In experiments on PbRhCe (P-62m), a = 7.671, c = 4.027 Å. hexagonal PbRhCe in P6̄2m was studied in GGA-PBEsol, where its a-axis length equals 7.539 Å and its c lattice constant equals 4.011 Å.

Within r²SCAN, Re substituting for Mo (Re_Mo) (next to 12 Al) in tetragonal Al₅NiMo₂ in P4/mmm (1-in-8 replacement) is found to have an a-axis length of 3.742 Å, a c lattice constant of 8.148 Å, a mean distance between the dopant and its 12 nearest neighbours of 2.783 Å and an atomic volume change ΔΩ/Ω0 of -0.488 %.

Within r²SCAN, Hg substituting for Li (Hg_Li) (site 3 of 4) in rhombohedral CuLi₄Cl₅ in R3m (1-in-16 replacement) is found to have an a-axis length of 3.876 Å, a c lattice constant of 47.79 Å, a mean distance between the dopant and its 4 nearest neighbours of 2.774 Å and an atomic volume change ΔΩ/Ω0 of 2.675 %.

Within r²SCAN, P substituting for Se (P_Se) (5-fold site) in monoclinic Fe₂KRbSe₄ in C2 (1-in-16 replacement) is found to have an a-axis length of 7.407 Å, a cell length b of 12.05 Å, a c lattice constant of 5.652 Å, a mean distance between the dopant and its 2 nearest neighbours of 2.216 Å and an atomic volume change ΔΩ/Ω0 of -0.507 %.

Mg substituting for Cr (Mg_Cr) in tetragonal Cr₂NiTe₄ in I4₁/amd (1-in-8 replacement) was studied in GGA-PBEsol, where its a-axis length equals 7.737 Å, its c lattice constant equals 10.90 Å, its mean distance between the dopant and its 6 nearest neighbours equals 2.856 Å and its atomic volume change ΔΩ/Ω0 equals 1.671 %.

Within r²SCAN, Bi substituting for Te (Bi_Te) (4-fold site) in hexagonal InK₆Te₄Cl in P6₃mc (1-in-16 replacement) is found to have an a-axis length of 11.40 Å, a c lattice constant of 8.106 Å, an average distance from the impurity site to its closest neighbour of 2.863 Å and an atomic volume change ΔΩ/Ω0 of 0.655 %.

Within r²SCAN, Li2Cd2PSb in R3m is found to have an a-axis length of 4.525 Å and a c lattice constant of 22.13 Å.

As substituting for Co (As_Co) in A15 CoV₃ (1-in-8 replacement) was studied in r²SCAN, where its a-axis length equals 4.628 Å, its mean distance between the dopant and its 12 nearest neighbours equals 2.601 Å and its atomic volume change ΔΩ/Ω0 equals 0.802 %.